Simulation summary

[WC] CuNi4Sc in No. 216, at a pressure of 2 GPa: DOS near EF (about ±0.2 eV) = 1.036 states/eV per atom
[PBEsol+D3(BJ)] antifluorite Mg2Si: cell volume per atom = 20.3 Å^3/atom; vs measured: volume 21.22 Å³/atom (diffraction)